{"formula": "WHf3S4Se4", "sg": "Cm", "case": "Cm configuration, 33% heteroatomic pairs", "xc": "PBEsol", "formation energy [eV per atom]": -1.18}
{"formula": "Pt3PdNi4", "sg": "P4mm", "xc": "EAM (force field)", "remark": "without LO-TO splitting", "highest zone-center phonon frequency [cm⁻¹]": 268}
{"formula": "WCu2Al", "sg": "P4/mmm", "xc": "PBEsol", "density of states within about 0.2 eV of the Fermi level [states/eV per atom]": 0.251, "mean Fermi velocity [10⁵ m/s]": 6.837, "shear modulus (Hill average) [GPa]": 87.23, "Young's modulus (Hill average) [GPa]": 227.1, "elastic constant C11 [GPa]": 311.8, "elastic constant C12 [GPa]": 129.5}
{"formula": "MgMn2Cl6", "sg": "C2/m", "xc": "LDA", "remark": "not the ground state", "net magnetic moment [μB per atom]": 1.11}
{"formula": "La2SnI2", "sg": "R-3m", "xc": "rVV10", "formation energy [eV per atom]": -1.41}
{"formula": "Ni2GeSi", "sg": "P2_1/m", "xc": "PBEsol", "density of states within about 0.2 eV of the Fermi level [states/eV per atom]": 0.265}
{"formula": "SrCd2Au2Al2", "sg": "R-3m", "xc": "HSE06", "density of states within about 0.2 eV of the Fermi level [states/eV per atom]": 0.317}
{"formula": "Ni2CuSn", "sg": "Pmmn", "xc": "r2SCAN", "volume [Å³ per atom]": 13.0, "observed": "Ni2CuSn (Fm-3m): volume = 13.05 Å³/atom (diffraction)"}